First-principles data

Crystal  Symmetry  System  Theory  Remark  Mean atomic volume [Å³ per atom]  expt.
demicheleite-(Br) (BiSBr)  Pnma, No. 62  biaxially strained by +1.5% in the (100) plane  PBE+D3(BJ)  -  27.3  unstrained BiSBr (Pnma): volume = 26.00 Å³/atom (diffraction)
W2CSi  R-3m, No. 166  -  revPBE  -  13.0  -
TiS  P63/mmc, No. 194  biaxially strained by +1.5% in the (0001) plane  PBE  -  15.2  unstrained TiS (P63/mmc): volume = 15.18 Å³/atom (diffraction)
Ag2CuO3  C2/c  +3% uniaxial strain along [100]  PBEsol  -  13.0  -
ordered AlP0.2As0.8  R3m, No. 160  -  PBEsol+D3(BJ)  -  22.2  -
BiSbSe3  R3m, No. 160  -  PET-OMAD-S+D3(BJ) (machine-learned potential)  -  25.7  -
TiTaCN  R3m, No. 160  -  PBEsol  -  10.2  -
ordered ZrBr1.5Cl2.5  P1, No. 1  biaxially strained by +2% in the (001) plane  PBE+D3(BJ)  -  30.3  -
ReCrO3F2  P21/m  -  PBE+U  -  13.9  -
InSc6YN8  Cmmm, No. 65  biaxially strained by +1.5% in the (001) plane  PET-OMAD-S (machine-learned potential)  -  12.0  -
ordered Ge0.5Sn0.5O  P4mm, No. 99  -  vdW-DF2  -  19.7  -
ZrSe2  Fm-3m  -  PBEsol  -  23.0  -
TaSnPb2O6  P4/mmm, No. 123  -  PBEsol  -  13.6  -
β-tin Ge  I41/amd, No. 141  -  GFN1-xTB (tight binding)  -  19.2  Ge (Fd-3m): volume = 22.63 Å³/atom (diffraction)
Mn  Fm-3m  -  PBE  -  10.8  Mn (I-43m): volume = 12.21 Å³/atom (298 K, diffraction)
Mg3SSe2  I-4m2, No. 119  -  r2SCAN  -  25.0  -
ordered In0.25Sc0.75N  C2/m, No. 12  -  PET-OMAD-S (machine-learned potential)  -  11.5  -
MoPr2N2O2  P-6m2, No. 187  at 2.5 gigapascals  CHGNet 0.3.0 (machine-learned potential)  -  15.1  -
PbCdTe2  P3m1, No. 156  -  PET-OMAD-S (machine-learned potential)  -  39.7  -
CdI2-type SnSe2  -  ε_[11-20] = +1.5%, uniaxial  MACE-MPA-0+D3(BJ) (machine-learned potential)  -  25.9  unstrained SnSe2 (P-3m1): volume = 25.73 Å³/atom (diffraction)
PbCd  P-6m2, No. 187  -  PBEsol  -  26.1  -
B2 AuZn  -  -  PBE  -  16.2  volume = 15.48 Å³/atom (diffraction)
delafossite CuYO2  R-3m, No. 166  ε_[0001] = +1%, uniaxial  PBE  -  15.8  -
NaCl-type CsBr  -  at 1 gigapascals  LDA  -  41.8  -
Sn2Pb2TeSSe2  P4/mmm, No. 123  -  LDA  -  27.1  -
Na2KCl3  Immm, No. 71  ε_[100] = +3%, uniaxial  AM05  -  26.6  -
Tl2Te5  I4/m, No. 87  -  PBE+D3(BJ)  -  34.6  -
WO3  Pm-3m  +1.6% uniaxial strain along [001]  LAK  -  14.1  unstrained WO3 (P21/c): volume = 13.22 Å³/atom (diffraction)
CrAgSe2  R3m, No. 160  biaxially strained by -0.5% in the (0001) plane  CHGNet 0.3.0 (machine-learned potential)  -  21.3  unstrained CrAgSe2 (R3m): volume = 20.66 Å³/atom (4 K, diffraction)
KSn4P3O12  R3c  +1.2% biaxial strain in the (0001) plane  SevenNet-l3i5 (machine-learned potential)  doubtful: this method may have relaxed the cell to another structure than the given one  18.8  unstrained KSn4P3O12 (R3c): volume = 16.74 Å³/atom (293 K, diffraction)
MoNb  Cmmm, No. 65  biaxially strained by -3% in the (001) plane  SCAN  -  16.1  -
wurtzite AlSb  P63mc, No. 186  -  LDA  -  28.4  AlSb (F-43m): volume = 28.86 Å³/atom (diffraction)